DFT results

Formula; Symmetry; System; Functional; Remark; Result; experiment
CuMnO₃; R3̄, rhombohedral; -; PBE+U; -; computed gap between filled and empty bands at the mesh's k-points, which can be wider than the band gap (0 if under 0.1 eV) 0.00 eV; -
21R-SiC; R3m; +0.8% biaxial strain in the (10-10) plane; GFN1-xTB (tight binding); -; hole mass (harmonic mean over directions) 0.928 m_e; unstrained SiC (6H, P63mc): hole mass 1 m_e (single overall value)
Ni₂AgSn; Fm3̄m, cubic; ε_biax = +1.6% in the (111) plane; GGA-PBE; -; volume 15.1 Å³ per atom; -
IrPdNi₂Si₄; Pm, monoclinic; -; DFT-LDA; -; volume 12.9 Å³ per atom; -
BiSb (bismuth antimonide); P6₃/mmc, hexagonal; -; WC; doubtful: it includes the strain energy of another functional's geometry; formation energy 0.09 eV per atom; -
Sc₂OSeTe; R3m, rhombohedral; -; GGA-PBEsol; -; density of states within about 0.4 eV of the Fermi level 0.162 states/eV per atom; -
K2PtCl6-type potassium hexachlorotitanate(IV); -; -; LAK; -; computed band gap 2.59 eV; -
ScSi₂NbTe₈; Cm, monoclinic; [010] axis strained uniaxially by -0.75%; PET-MAD-S 1.6 (machine-learned potential); -; volume 29.3 Å³ per atom; -
antiperovskite Co₃GaN; -; with the lattice vectors of Cr₃GaN; WC; -; magnetic moment 0.55 μB per atom; -
Bi₂TiAlO₆; Amm2, orthorhombic; [010] axis strained uniaxially by -1%; SevenNet-0 (machine-learned potential); -; volume 12.3 Å³ per atom; -
YAl₃ (yttrium trialuminide); Fm3̄m, cubic; -; r²SCAN; doubtful; mean Fermi velocity 7.805 10⁵ m/s; -
Na2Te; Fm-3m; +0.8% uniaxial strain along [111]; GGA-PBE; without LO-TO splitting; highest zone-center phonon 151 cm⁻¹; -
Ba2YCu3O8; P4/mmm; at 2 GPa; r²SCAN; -; density of states within about 0.4 eV of the Fermi level 0.439 states/eV per atom; -
orthorhombic tridymite (silicon(IV) oxide); C222₁, orthorhombic; [100] axis strained uniaxially by +1%; GGA-PBE; -; "lattice constant a 5.084 Å; lattice constant b 8.891 Å; lattice constant c 8.425 Å; density 2.096 g/cm³; mean distance to the nearest neighbour 1.621 Å; shortest distance from Si to its first shell of neighbours 1.616 Å"; "SiO2 (C2221): a = 5.034, b = 8.755, c = 8.212 Å (diffraction, on the paper's own axes); unstrained SiO2 (α-tridymite, C2221): density 2.26 g/cm³ (natural mineral)"
RbZn₂BO₃F₂; R32, rhombohedral; -; r²SCAN; -; formation energy -2.38 eV per atom; -
SnGeSe2; P21/m; Pm order with 0% unlike pairs; rev-vdW-DF2; -; energy relative to the Pmc21 order 6.377 meV/atom; -
In3AlN4; P3m1; -; GGA-PBE; -; bulk modulus 134 GPa; -
LaOs₃Si₂; P6/mmm, hexagonal; [112̄0] axis strained uniaxially by +1%; GGA-PBEsol; -; volume 16.7 Å³ per atom; -
Ag₆GaSb; Pmm2, orthorhombic; [100] axis strained uniaxially by -1.5%; r²SCAN; -; volume 18.2 Å³ per atom; -
ordered Ge₀.₇₅Si₀.₂₅; P4̄m2, tetragonal; [001] axis strained uniaxially by -1%; GGA-PBEsol; -; "energy relative to the unstrained cell 0.695 meV/atom; uniaxial stress, positive in tension -0.975 GPa"; -
ordered GaAs₀.₇₅P₀.₂₅; P4̄3m, cubic; -; MACE-MPA-0 (machine-learned potential); -; volume 22.9 Å³ per atom; -
ZrGeTi₂O₈; P3, trigonal; under an applied pressure of 8 GPa; r²SCAN; -; "lattice constant a 4.970 Å; lattice constant c 9.927 Å; density 3.031 g/cm³; mean distance to the nearest neighbour 1.769 Å; mean distance from the Ti site to its 4 nearest neighbours 1.789 Å"; -
TeMoS₆; P4/mmm, tetragonal; -; GGA-PBE; -; volume 29.9 Å³ per atom; -
Cr2Sb2Fe2O9; P21/c; -; r²SCAN; -; magnetic moment 0.00 μB per atom; -
cubic perovskite CaNbO3; Pm-3m; -; GGA-PBEsol; -; volume 12.6 Å³ per atom; -
LiAgCl₂; Pmn2₁, orthorhombic; -; PBE0@PBE; -; computed band gap 4.68 eV; -
PbSiGe2; P3m1; -2% biaxial strain in the (11-20) plane; GGA-PBEsol; -; strain normal to the (11-20) plane 1.888 %; -
SrIBr (strontium bromoiodide); P4/nmm, tetragonal; -; LAK; -; volume 39.4 Å³ per atom; -
CrTiCN; Cm, monoclinic; -; GGA-PBE; -; "density of states within about 0.4 eV of the Fermi level 0.295 states/eV per atom; largest spin moment on one atom 1.908 μB"; -
TaNbP2; P-6; -; GGA-PBEsol; -; volume 17.5 Å³ per atom; -
NbWAsP₃; Cm, monoclinic; -; PET-OMAD-S (machine-learned potential); -; lowest optical phonon at the zone centre (negative if imaginary) 140.1 cm⁻¹; -
Mg2SSe; R-3m; +1.2% biaxial strain in the (11-20) plane; GGA-PBEsol; -; computed band gap 1.81 eV; -